Simulation summary

Compound  Symmetry  System  Theory  Remark  Highest Γ-point phonon frequency [cm^-1]  lab value
monoclinic HfPt₂S₃Se₃  Cm  -  r2SCAN+D3(BJ)  without LO-TO splitting  337  -
orthorhombic CuSbTe  Pnma  -  PET-OMAD-S (machine-learned potential)  without LO-TO splitting  200  -
tetragonal Sc₂PN  P4/mmm  under an applied pressure of 1.5 GPa  DFT (PBEsol)  without LO-TO splitting  467  -
rhombohedral ordered In₀.₅Al₀.₅As₀.₅Sb₀.₅  R3m  -  PET-OMat-S (machine-learned potential)  without LO-TO splitting  312  -
orthorhombic Ag₂GeS₂Te  Cmc2₁  [010], [001] shear strain component = +4.5%  DFT-LDA  without LO-TO splitting  388  -
orthorhombic Rh₃In₄  Cmmm  -  PET-OMAD-S (machine-learned potential)  without LO-TO splitting  216  -
infinite-layer CaCuO₂  -  -  DFT (PBEsol)  without LO-TO splitting  601  CaCuO2 (infinite-layer, P4/mmm): highest zone-centre phonon = 573 cm⁻¹ (film, 300 K, infrared reflectivity)
rhombohedral ZrNb₄  R3̄m  -  DFT (PBEsol)  without LO-TO splitting  186  -
orthorhombic SnO  Pca2₁  under an applied pressure of 4 GPa  DFT-LDA  without LO-TO splitting  463  -
rhombohedral BaCrF₆  R3̄  -  SevenNet-0 (machine-learned potential)  without LO-TO splitting  545  -
tetragonal Zr₄AgCu  P4/mmm  -  r2SCAN meta-GGA  without LO-TO splitting  209  -
monoclinic PdAlTe₄  C2/m  -  HSE06 hybrid DFT  without LO-TO splitting  286  -